Calculated properties

We ran PET-OMat-S (machine-learned potential) on tetragonal La2Ru4ZnSi3 (space group P-4m2) and found that its V/N is 18 Å³/atom.
We ran HSE06 on orthorhombic PdSb2 (space group Pnnm) and found that its V/N is 24 Å³/atom. When PdSb2 (Pa-3) is measured, the volume is 22.51 Å³/atom (diffraction).
When monoclinic LaYBi2 (space group C2/m) is calculated with WC, the V/N is 33 Å³/atom.
We ran MACE-MPA-0 (machine-learned potential) on trigonal K2Mg2Si2O7 (space group P-31m) and found that its V/N is 12 Å³/atom.
We ran r2SCAN on Mg6Pd2Ga (space group P-3m1) and found that its V/N is 18 Å³/atom.
We ran MS2 on rhombohedral ZrPdSi2 (space group R-3m) and found that its V/N is 16 Å³/atom.
When tetragonal Ba2SrNa (space group P4mm) is calculated with PET-MAD-S 1.6 (machine-learned potential), the V/N is 56 Å³/atom.
When rhombohedral MnPtF6 (space group R-3) is calculated with HISS, the V/N is 14 Å³/atom. In the lab, it shows a volume of 13.30 Å³/atom (diffraction).